Calculated properties

PET-OMat-S (machine-learned potential) gives intermetallic Ta6Mo2W3Co (space group Immm, No. 71) a cell volume per atom of 17 Å³ per atom.
HISS gives intermetallic Y2Co2Ga (space group P4/mbm, No. 127) (remark: doubtful: it relaxed to a cell whose proportions differ from the given one's by over 8%) a cell volume per atom of 21 Å³ per atom.
SevenNet-0 (machine-learned potential) predicts that ScRhCoIn (space group F-43m) has a cell volume per atom of 16 Å³ per atom.
rVV10 predicts that intermetallic HfNiBi (space group Pmma, No. 51) has a cell volume per atom of 23 Å³ per atom.
rev-vdW-DF2 gives Sn4SeS3 (space group Cm) a cell volume per atom of 25 Å³ per atom.
hybrid DFT (HSE06) predicts that thallium indium scandium oxide (Tl3InSc4O8) (space group Pm, No. 6) has a cell volume per atom of 18 Å³ per atom.
MS-PBEl predicts that cesium copper arsenide (Cs2CuAs) (space group Cmcm, No. 63) has a cell volume per atom of 37 Å³ per atom.
WC predicts that Sb2OS2 (space group Cmc21) (remark: doubtful: it relaxed to a cell whose proportions differ from the given one's by over 8%) has a cell volume per atom of 21 Å³ per atom. In the lab, Sb2OS2 (P-1) shows a volume of 22.01 Å³/atom (diffraction).
PET-OMat-S+D3(BJ) (machine-learned potential) gives Sb2SSeTe (space group Pm, No. 6) a cell volume per atom of 27 Å³ per atom.
DFT (r2SCAN) gives intermetallic Zr3Ir2Cu (space group Cmmm, No. 65) a cell volume per atom of 18 Å³ per atom.
PET-OMAD-S (machine-learned potential) gives zirconium molybdenum carbide (Zr2Mo2C3) (space group R3m, No. 160) a cell volume per atom of 13 Å³ per atom.
r2SCAN+D3(BJ) gives AsSeCl (space group P2_1/m, No. 11) a cell volume per atom of 25 Å³ per atom.